BaSbAsO<sub>6</sub> (P312, trigonal), P = 8 GPa
functional: DD-r2SCANH
computed min. direct gap: 7.167 eV

tungsten molybdenum carbide W<sub>2</sub>MoC<sub>3</sub> (Cm, monoclinic)
functional: PET-OMat-S (machine-learned potential)
G<sub>VRH</sub>: 253.3 GPa
Young's modulus (Voigt–Reuss–Hill average): 617.6 GPa
ν<sub>VRH</sub>: 0.219
longitudinal wave velocity of the polycrystalline aggregate: 7.319 km/s
S-wave velocity of the polycrystalline material: 4.390 km/s
Debye temperature (elastic): 659.9 K

Si<sub>2</sub>GeSn (P3m1, trigonal), (10-10) in-plane biaxial strain of -2%
functional: SCAN+rVV10
D(E) averaged from about 0.2 eV below to about 0.2 eV above E<sub>F</sub>: 0.100 states/eV per atom

Sr<sub>2</sub>CuO<sub>3</sub> (distrontium cuprate) (Immm, orthorhombic), (010) in-plane biaxial strain of -1%
functional: r²SCAN
computed band-gap energy: 0.00 eV
experiment: unstrained Sr2CuO3 (single-chain cuprate, Immm): band gap 1.5 eV

indium aluminum nitride InAlN<sub>2</sub> (Pmn2<sub>1</sub>, orthorhombic), uniaxially strained by +1.6% along [010]
functional: optB86b-vdW
computed band-gap energy: 1.02 eV
experiment: Al0.5In0.5N (alloy, wurtzite, P63mc): optical gap 2.56 eV (film, sputtered on sapphire, degenerate n-type 10^20-10^21 cm-3, Burstein-Moss shifted)

lutetium copper oxide LuCuO<sub>2</sub> (P6<sub>3</sub>/mmc, hexagonal)
functional: HSE06
computed min. direct gap: 4.151 eV

Cu7Al (Fm-3m)
functional: r²SCAN
softest optical mode frequency at q = 0 (negative if unstable): 108.5 cm-1

platinum nickel silicide PtNi<sub>2</sub>Si<sub>4</sub> (R-3m, rhombohedral)
functional: MACE-MPA-0 (machine-learned potential)
remark: without LO-TO splitting
maximum zone-center phonon frequency (no LO-TO splitting): 356 cm-1

Ba2SnPbO6 (C2/m)
functional: PBEsol
softest optical mode frequency at q = 0 (negative if unstable): 55.61 cm-1

ruthenium oxide Ru<sub>2</sub>O<sub>5</sub> (C2/m, monoclinic)
functional: PBEsol
lattice parameter a: 9.475 Å
b lattice parameter: 3.832 Å
unit-cell edge length c: 5.977 Å
density: 5.327 g/cm3
average nearest-neighbor distance: 1.878 Å
angle between the a and c axes of the conventional cell: 125.9 °

half-Heusler YNiSb, (001) in-plane biaxial strain of -2.4%
functional: PET-MAD-S 1.6+D3(BJ) (machine-learned potential)
strain energy per atom: 17.74 meV per atom
average in-plane stress (tensile positive): -6.047 GPa

In<sub>3</sub>AlAs<sub>3</sub>Bi (R3m, rhombohedral)
functional: r²SCAN
volume: 29.3 Å³ per atom

CuGaI4 (C2)
functional: HSE06
computed band-gap energy: 3.19 eV

Sn<sub>3</sub>SSe<sub>2</sub> (C2/m, monoclinic)
functional: PBEsol
largest normal-mode wavenumber at the simulation cell's Brillouin-zone center: 178.4 cm-1

GaAsO<sub>4</sub> (gallium arsenate) (I-4, tetragonal)
functional: r²SCAN
bulk elastic modulus: 25 GPa

tetragonal Rb2ZnGeS4 (I-42m), on the lattice of Rb2ZnGeSe4
functional: PET-OMAD-S (machine-learned potential)
softest optical mode frequency at q = 0 (negative if unstable): 26.74 cm-1

Y3CuIn2Al3 (P-62m)
functional: PBEsol
D(E) averaged from about 0.2 eV below to about 0.2 eV above E<sub>F</sub>: 0.466 states/eV per atom
G<sub>VRH</sub>: 46.28 GPa
Young's modulus (Voigt–Reuss–Hill average): 116.2 GPa
elastic stiffness constant C<sub>11</sub>: 121.7 GPa
elastic stiffness constant C<sub>12</sub>: 55.57 GPa
elastic stiffness constant C<sub>13</sub>: 57.56 GPa

ZrW<sub>2</sub>SSe<sub>5</sub> (Cm, monoclinic)
functional: HSE06
computed band-gap energy: 0.00 eV

NiCuIn4 (P4/mmm), on the lattice of NiAgIn4
functional: r2SCAN+rVV10
D(E) averaged from about 0.2 eV below to about 0.2 eV above E<sub>F</sub>: 0.374 states/eV per atom

Sr<sub>4</sub>SeTe<sub>3</sub> (Cmmm, orthorhombic)
functional: PBEsol
formation energy: -1.81 eV per atom

SrLuCuSe<sub>2</sub>S (Cmc2<sub>1</sub>, orthorhombic)
functional: PET-OMAD-S (machine-learned potential)
volume: 22.3 Å³ per atom

Zr2CrMn2Fe (C2/m)
functional: PBEsol
remark: doubtful
bulk elastic modulus: 178 GPa

Rb<sub>2</sub>H<sub>2</sub>Se (C2/c, monoclinic)
functional: r²SCAN
softest optical mode frequency at q = 0 (negative if unstable): 20.13 cm-1
mean electronic dielectric constant ε<sub>∞</sub>: 3.201
long-wavelength refractive index n<sub>∞</sub> averaged over polarisation directions: 1.789

Sc3Ir2In3 (P-62m)
functional: vdW-DF-cx
D(E) averaged from about 0.2 eV below to about 0.2 eV above E<sub>F</sub>: 0.613 states/eV per atom